Simulation summary

| formula | symmetry | case | lab value | functional | remark | calculated smallest direct gap [eV] |
|---|---|---|---|---|---|---|
| AlGaSe5 | I-4 | at 1 GPa | - | r²SCAN | - | 2.088 |
| cubic Cs2LiTlCl6 | Fm-3m | - | - | HSE06 | - | 2.968 |
| monoclinic KSnFI2 | P2_1/m | (001)-plane biaxial strain: +3%, cell clamped out of plane | - | GW (G₀W₀@r2SCAN) | - | 4.051 |
| rhombohedral CdLuAsS | R3m | - | - | HSE06 | - | 2.083 |
| monoclinic Au2HgGeS2Se2 | C2 | - | - | HSE06 | - | 2.768 |
| PbHg3Te4 | P-43m | - | - | LDA | doubtful: the gap is so narrow that the bands may be crossed or inverted | 0.736 |
| GeBi2Te4 | R-3m | at 1.5 GPa | GeBi2Te4 (R-3m) at ambient pressure: band gap = 0.2 eV | HSE06 | - | 0.891 |
| cubic spinel zinc orthosilicate | - | - | Zn2SiO4 (willemite, R-3): band gap = 5.4 eV | OFR2 | - | 2.585 |